Ga₂AlN₃ (Pm, monoclinic), V_N⁰ (site 4 of 6), 48 atoms per supercell by DFT-LDA -> calculated widest gap near the Fermi level 2.331 eV, calculated gap between filled and empty levels 0.000 eV; vs expt.: Ga2AlN3 (alloy, P63mc): band gap 4.09 eV (film, photoluminescence peak)